Computed values

crystal  space group  system  functional  remark  result  measured
cubic MoTiV2  No. 225  -  DFT-PBEsol  -  minimum optical phonon frequency ω_min at the Γ point (imaginary modes negative) 163.3 cm⁻¹  -
monoclinic AlAu8Zn2  No. 12  -  DFT (LDA)  -  density of electronic states g(E) within roughly 0.4 eV on either side of the Fermi level 0.270 states/eV per atom  -
tetragonal NaZnSb (sodium zinc antimonide)  No. 129  -1.5% (001) biaxial strain  rSCAN  -  density of electronic states g(E) within roughly 0.2 eV on either side of the Fermi level 0.077 states/eV per atom  -
orthorhombic CoFe3Hf4  No. 47  -  optPBE-vdW  -  density of electronic states g(E) within roughly 0.2 eV on either side of the Fermi level 0.602 states/eV per atom; spin polarisation near the Fermi level 41.24 %; maximum spin magnetic moment on a single atom 0.584 Bohr magnetons  -
orthorhombic Al5As3PSb  No. 21  C2 ordered phase, 40% dissimilar pairs  PBEsol+D3(BJ)  doubtful: a label or description may not fit the structure that was computed  ΔE relative to the Imm2 ordered structure (20% unlike pairs) 1.451 meV/atom  -
orthorhombic AgAl2Pd6  No. 69  -  HSE12s  -  density of electronic states g(E) within roughly 0.2 eV on either side of the Fermi level 0.250 states/eV per atom  -
monoclinic AlNb2O8V  No. 8  ferromagnetic (010) sheets with alternating magnetization  TM  -  maximum spin magnetic moment on a single atom 1.708 Bohr magnetons  -
monoclinic C3H9ClSi  No. 11  P = 1 GPa  HSE06+D3  -  cell volume per atom 10 Å^3/atom  C3H9ClSi (P21/m) at ambient pressure: volume = 11.72 Å³/atom (157 K, diffraction)
tetragonal AsIn3Sb2  No. 139  +1.6% strain along [110], no Poisson relaxation  DFT (r2SCAN)  -  density of electronic states g(E) within roughly 0.2 eV on either side of the Fermi level 0.559 states/eV per atom; strain energy 2.411 meV/atom; longitudinal stress in uniaxial tension (+) or compression (−) 1.778 GPa  -
monoclinic Pd3Si4  No. 12  +1% (001) biaxial strain  DFT (r2SCAN)  -  a 12.07 Å; cell parameter along the b axis 3.708 Å; lattice constant c 4.999 Å; crystallographic density Dx 6.437 g/cm^3; average nearest-neighbour interatomic distance 2.441 Å; distance from silicon to the closest atom in its first coordination shell 2.340 Å  -
cubic IrMnSnZr  No. 216  in the unit cell of TiMnIrSn  DFT-PBEsol  -  net magnetization 0.0 μB per atom  -
tetragonal Al3NiPt2  No. 115  P = 4 GPa  DFT-PBEsol  -  density of electronic states g(E) within roughly 0.2 eV on either side of the Fermi level 0.489 states/eV per atom  -
Ruddlesden-Popper Ba2O4Zr  No. 139  -  DFT (r2SCAN)  -  cell volume per atom 17 Å^3/atom  volume = 17.16 Å³/atom (diffraction)
triclinic C4H5N3O5  No. 2  -  HSE06+D3  -  cell volume per atom 10 Å^3/atom  volume = 9.84 Å³/atom (170 K, diffraction)
tetragonal ClHNa2  No. 123  -  DFT (r2SCAN)  doubtful  electron effective mass m* 0.45 mₑ  -
CaSn2S3  P-3m1  at 4.5 GPa  PET-MAD-S 1.6 (machine-learned potential)  -  cell volume per atom 23 Å^3/atom  -